First-principles data

At the DFT (r2SCAN) level, NiPtMoTi (space group Pmmm) shows a heat of formation of -0.4 eV per atom. At the DFT-PBEsol level, Co$_4$NbTa$_3$Ge$_4$ (space group P$\bar{4}$3m) shows a heat of formation of -0.6 eV per atom. At the DFT-PBEsol level, Ga$_3$NiSc$_3$Si$_2$ (space group P$\bar{6}$2m) shows a heat of formation of -0.7 eV per atom. At the r2SCAN+D3(BJ)-ATM level, LaAuAlSi2 (space group I4mm) shows a heat of formation of -0.6 eV per atom. At the r2SCAN+rVV10 level, BaB$_2$ZrS$_3$O$_3$ (space group P1) shows a heat of formation of -2.3 eV per atom. At the MS-B86bl level, InCuNi$_2$ (space group I4/mmm) shows a heat of formation of -0.1 eV per atom. At the hybrid DFT (HSE06) level, BeAg2SnTe4 (space group I-4) shows a heat of formation of -0.3 eV per atom. At the PET-OMat-S (machine-learned potential) level, Hg$_2$ZnSSe$_2$ (space group Cmc2$_1$) shows a heat of formation of -0.4 eV per atom. According to vdW-DF-cx, TiMo$_2$HfN$_2$ (space group Pm) (remark: doubtful: it includes the strain energy of another functional's geometry) has a heat of formation of -1.0 eV per atom. According to SevenNet-0 (machine-learned potential), RhCa$_2$ (space group I4/mmm) (remark: doubtful: it relaxed to a cell whose proportions differ from the given one's by over 8%) has a heat of formation of -0.3 eV per atom. At the DFT (r2SCAN) level, AlCa$_2$GeP (space group P2$_1$/m) shows a heat of formation of -0.9 eV per atom. At the SCAN+rVV10 level, K2TeO4 (space group I-42m) shows a heat of formation of -1.5 eV per atom. According to PBEsol+D3(BJ), Ga$_2$MgGe (space group P4/mmm) has a heat of formation of -0.1 eV per atom. According to hybrid DFT (HSE06), chalcopyrite AgGaS2 (space group I-42d) has a heat of formation of -0.6 eV per atom. When it is measured, the formation enthalpy is -302.8 kJ/mol (298 K, EMF). At the DFT (r2SCAN) level, AlRbSbH (space group R3m) shows a heat of formation of -0.5 eV per atom. According to DFT (LDA), In$_2$Se$_2$BrI (space group Cm) (remark: doubtful: it relaxed to a cell whose proportions differ from the given one's by over 8%) has a heat of formation of -0.7 eV per atom. According to DFT (LDA), VCuAgSO$_3$ (space group P1) (remark: doubtful: it includes the strain energy of another functional's geometry) has a heat of formation of -1.3 eV per atom. According to DFT-PBEsol, V$_2$Hf$_2$C$_3$ (space group I4/mmm) has a heat of formation of -0.5 eV per atom. At the hybrid DFT (HSE06) level, A15 IrTi$_3$ shows a heat of formation of -0.6 eV per atom. According to DFT (r2SCAN), CuAgCdSnSSe3 (space group P1) has a heat of formation of -0.5 eV per atom. At the DFT (LDA) level, KRbBr$_2$ (space group R$\bar{3}$m) shows a heat of formation of -2.0 eV per atom. According to r2SCAN+D4, Ba$_2$CN$_2$Br$_2$ (space group C2/m) has a heat of formation of -1.8 eV per atom. According to hybrid DFT (HSE06), MgNaKTe$_2$ (space group I$\bar{4}$m2) has a heat of formation of -1.0 eV per atom. At the SevenNet-0 (machine-learned potential) level, Al$_2$AgO$_3$Br (space group Cm) shows a heat of formation of -2.0 eV per atom. At the r2SCAN+SOC level, TaNb3PN3 (space group Cm) (remark: doubtful: it includes the strain energy of another functional's geometry) shows a heat of formation of -1.1 eV per atom. At the RPA@r2SCAN level, rock salt MgTe shows a heat of formation of -1.1 eV per atom. In the lab, MgTe (P63mc) shows a formation enthalpy of -208 kJ/mol (powder, tabulated experimental enthalpy). At the hybrid DFT (HSE06) level, MoCr$_3$W$_2$ (space group Amm2) shows a heat of formation of 0.6 eV per atom. At the PET-MAD-S 1.6 (machine-learned potential) level, AuCsH$_2$ (space group R$\bar{3}$m) (remark: doubtful: it relaxed to a cell whose proportions differ from the given one's by over 8%) shows a heat of formation of -0.3 eV per atom. According to DFT (r2SCAN), GaMg$_2$SbN$_4$ (space group Pmn2$_1$) (remark: doubtful: two programs disagree under PBEsol) has a heat of formation of -0.6 eV per atom. At the DFT (r2SCAN) level, BaSrBiBr (space group R-3m) shows a heat of formation of -1.7 eV per atom. According to r2SCAN+rVV10, Zr2InN (space group R-3m) has a heat of formation of -1.2 eV per atom. According to r2SCAN+SOC, Ga$_4$Au$_3$Ag$_3$Ca$_2$ (space group Imm2) has a heat of formation of -0.4 eV per atom.